Q: What does rev-vdW-DF2 give for PbSnSe2 (Amm2) (+1% uniaxial strain along [010])?
A: The calculated smallest direct gap is 0.514 eV.

Task: estimate the r2SCAN result for SnAg4SiS6 (Cm, monoclinic) (+3% [100]/[010] shear strain).
Answer: calculated smallest direct gap 0.471 eV

Task: estimate the PBEsol result for YSi3 (Pm-3m, cubic).
Answer: elastic Debye temperature 463.8 K, elastic constant C11 141.7 GPa, elastic constant C12 67.31 GPa, elastic constant C13 68.53 GPa, elastic constant C33 144.5 GPa and elastic constant C44 71.90 GPa

Q: What does r2SCAN give for Sn2MoHfS8 (C2/m, monoclinic) ((001) in-plane biaxial strain of -0.8%)?
A: The lattice constant a is 12.50 Å, the lattice constant b is 7.356 Å, the lattice constant c is 7.076 Å, the density is 4.675 g/cm³, the mean distance to the nearest neighbour is 2.480 Å and the shortest distance from Hf to its first shell of neighbours is 2.545 Å.

Task: estimate the HSEsol result for Ga7Ti (Fm-3m, cubic) ((001) in-plane biaxial strain of +1%).
Answer: density of states within about 0.2 eV of the Fermi level 0.467 states/eV per atom, energy relative to the unstrained cell 1.320 meV/atom and mean in-plane stress, positive in tension 1.218 GPa

Task: estimate the AM05 result for Au2Nb3 (I4/mmm, tetragonal) (uniaxial [001] strain of +3%, laterally clamped).
Answer: calculated band gap 0.00 eV

Experimentally, SnFe3 (P63/mmc) has an ordered moment of 2.27 μB (single crystal, for Fe, 2 K, SQUID saturation magnetisation per Fe).
Task: estimate the AM05 result for SnFe3 (P63/mmc, hexagonal) (moments aligned in the same direction).
Answer: density of states within about 0.2 eV of the Fermi level 0.674 states/eV per atom, spin polarisation near the Fermi level -11.20 % and largest spin moment on one atom 2.207 μB

Task: estimate the PBEsol result for Mo2Zr3HfSi4 (Amm2, orthorhombic) ((001) in-plane biaxial strain of -2%).
Answer: energy relative to the unstrained cell 14.85 meV/atom and mean in-plane stress, positive in tension -7.391 GPa

Task: estimate the PBEsol result for CoRu2Mn (I4/mmm, tetragonal) (remark: not the ground state).
Answer: elastic constant C12 203.0 GPa, elastic constant C13 210.5 GPa, elastic constant C33 401.9 GPa, elastic constant C44 232.8 GPa, largest spin moment on one atom 1.313 μB and Poisson's ratio (Hill average) 0.246

Q: What does rMS-RPBEl give for PtCo4Ti3 (R-3m, rhombohedral)?
A: The density of states within about 0.2 eV of the Fermi level is 0.719 states/eV per atom.

Task: estimate the mBEEF result for Ru6Pd5Ni (Immm).
Answer: density of states within about 0.4 eV of the Fermi level 1.303 states/eV per atom

Measurements on HfPo (P63/mmc) find a = 4.058, c = 6.717 Å (NiAs type, 298 K).
Q: What does r2SCAN give for HfPo (P63/mmc, hexagonal)?
A: The lattice constant a is 3.730 Å, the lattice constant c is 8.561 Å, the density is 12.47 g/cm³ and the mean distance to the nearest neighbour is 3.036 Å.